DFT results

Experimentally, DyBi (Fm-3m) has a resistivity of 40.2 μΩ cm (single crystal, 300 K, four-probe ac). When DyBi (space group Fm-3m) is calculated with r2SCAN meta-GGA, the room-temperature resistivity is 25 micro-ohm cm.
We ran r2SCAN meta-GGA on monoclinic COZr<sub>2</sub> (space group C2/c) and found that its room-temperature resistivity is 24 micro-ohm cm.
We ran r2SCAN meta-GGA on trigonal AgB<sub>3</sub>HfMg (space group P-3m1) and found that its room-temperature resistivity is 11 micro-ohm cm.
When Ti3BeB5 (space group P-62m) is calculated with r2SCAN meta-GGA, the room-temperature resistivity is 8 micro-ohm cm.
When Hf2CdN (space group P63/mmc) is calculated with r2SCAN meta-GGA, the room-temperature resistivity is 23 micro-ohm cm.
When rhombohedral Au<sub>3</sub>Be<sub>4</sub>Pd (space group R3) is calculated with r2SCAN meta-GGA, the room-temperature resistivity is 18 micro-ohm cm.
We ran DFT (PBEsol) on tetragonal Al<sub>2</sub>LaZn<sub>2</sub> (space group I4/mmm) and found that its room-temperature resistivity is 14 micro-ohm cm.
When NdB2C (space group No. 166) is calculated with r2SCAN meta-GGA, the room-temperature resistivity is 35 micro-ohm cm.